DFT results

| formula | symmetry | case | theory | remark | result | measured |
|---|---|---|---|---|---|---|
| Heusler Ru2NbGa | - | - | r2SCAN | - | bulk modulus 252 GPa | - |
| Ba2TaO3N | Cmme | - | r2SCAN | - | formation energy from the elements -2.75 eV atom⁻¹ | - |
| rubidium germanium chloride (RbGeCl3) | R3c | - | HSE06 | - | calculated min. direct gap 2.69 eV | RbGeCl3 (P21/m): optical gap = 3.9 eV (powder, UV-visible absorption edge) |
| BaFeSi2O6 | I4/m | - | r²SCAN+U | - | volume 14.3 A^3/atom | - |
| LiLuO2 | R-3m | - | PBE | - | volume 14.5 A^3/atom | - |
| Lu2CdSe4 | Fd-3m | - | HSE06+D3 | - | formation energy from the elements -1.69 eV atom⁻¹ | - |
| Sr2Cu2S3 | R-3m | no spin | PBE | - | volume 21.3 A^3/atom | - |
| MnFe2Se4 | P222 | - | r2SCAN | - | maximum atomic magnetic moment μ_max 4.12 μ_B; μ_0M_s 0.00 T | - |
| ZrCoGaAl4 | I4mm | - | r2SCAN | - | calculated density 4.80 g/cc; formation energy ΔEcp relative to the most competing phases 68 meV atom⁻¹; cohesive energy 4.38 eV atom⁻¹; density of states at the Fermi energy 0.44 per eV per atom | - |
| PbBi2Se4 | R-3m | - | r²SCAN+rVV10 | - | shear modulus G 22 GPa; Young's modulus E 56 GPa | - |
| NaMo2O4 | P2/m | - | r²SCAN+U | - | magnetization M 0.00 μB/atom | - |
| CoF4 | P21/c | - | r2SCAN | the magnetic order is undecided | maximum atomic magnetic moment μ_max 2.16 μ_B; μ_0M_s 0.00 T; magnetic energy difference ΔE = E_other − EFM (lowest-energy other order) -1 meV per magnetic atom | - |
| LiSbS2 | Pna21 | - | r2SCAN | - | formation energy from the elements -0.75 eV atom⁻¹ | - |
| monoclinic gadolinium oxide | - | - | PBE | - | calculated density 8.18 g/cc; formation energy ΔEcp relative to the most competing phases 38 meV atom⁻¹; cohesive energy 6.77 eV atom⁻¹ | density = 8.298 g/cm³ (monoclinic) |
| Na2CuAs | Cmcm | - | r2SCAN | - | magnetization M 0.00 μB/atom | - |
| Lu6FeSb2 | P-62m | - | r2SCAN | - | volume 25.1 A^3/atom | volume = 24.87 Å³/atom (diffraction) |
| Ta7Ge | Im-3m | - | PBE | - | volume 17.8 A^3/atom | - |
| CoBe3 | P3m1 | - | r2SCAN | - | maximum atomic magnetic moment μ_max 1.58 μ_B; μ_0M_s 0.00 T; absolute value of the spin polarization at EF 0.0 %; magnetic energy difference ΔE = E_other − EFM (lowest-energy other order) -9 meV per magnetic atom | - |
| Cs2KMoCl6 | Fm-3m | - | r²SCAN+U+rVV10 | - | volume 31.1 A^3/atom | - |
| BaNi2Ge2O8 | P-1 | - | r2SCAN | the magnetic order is undecided | magnetization M 0.00 μB/atom | - |
| Cs2BaBr4 | I-42d | - | a learned potential, Reuss's bound at 300 K, on a structure that the potential relaxed and DFT didn't | - | MLIP-predicted bulk modulus (Reuss average) at 300 K 17.5 GPa | - |
| Ca4PtP2 | R-3m | - | HSE06 | - | formation energy from the elements -1.05 eV atom⁻¹ | - |
| brucite-type manganese(II) hydroxide | - | - | r²SCAN+rVV10 | - | calculated density 3.41 g/cc; formation energy ΔEcp relative to the most competing phases 3 meV atom⁻¹; cohesive energy 4.18 eV atom⁻¹ | density = 3.258 g/cm³ (pyrochroite, 291 K, specific gravity) |
| P2H4Cl2 | C2/m | - | r²SCAN+D4 | - | volume 16.1 A^3/atom | - |
| Mo3S4 | P63/m | - | r2SCAN | - | calculated density 5.37 g/cc; formation energy ΔEcp relative to the most competing phases 109 meV atom⁻¹; cohesive energy 4.83 eV atom⁻¹; density of states at the Fermi energy 0.40 per eV per atom | Mo3S4 (R-3): density = 5.2 g/cm³ (X-ray density from lattice parameters) |
| rubidium ferrite (RbFeO2) | I-42d | - | r²SCAN+U | - | maximum atomic magnetic moment μ_max 3.68 μ_B; μ_0M_s 0.00 T; magnetic energy difference ΔE = E_other − EFM (lowest-energy other order) -323.9 meV per magnetic atom | RbFeO2 (Pbca): ordered moment = 3.925 μB (for Fe, neutron powder diffraction) |
| CrV2Se3 | P63/mcm | - | r2SCAN | - | calculated E_gap 0.00 eV | - |
| CsInBr2 | C2/c | - | r2SCAN | - | volume 42.3 A^3/atom | - |
| magnesium hydroxychloride (Mg(OH)Cl) | R3m | - | rev-vdW-DF2 | - | calculated density 2.48 g/cc; formation energy ΔEcp relative to the most competing phases 20 meV atom⁻¹ | - |
| Na2CaCrO4 | Pmn21 | - | r²SCAN+U | - | volume 14.3 A^3/atom | - |
| NbMnCo2 | Fm-3m | - | r2SCAN | - | volume 13.3 A^3/atom | - |
| Li2MnCl4 | R3m | - | r²SCAN+U+rVV10 | - | volume 20.2 A^3/atom | - |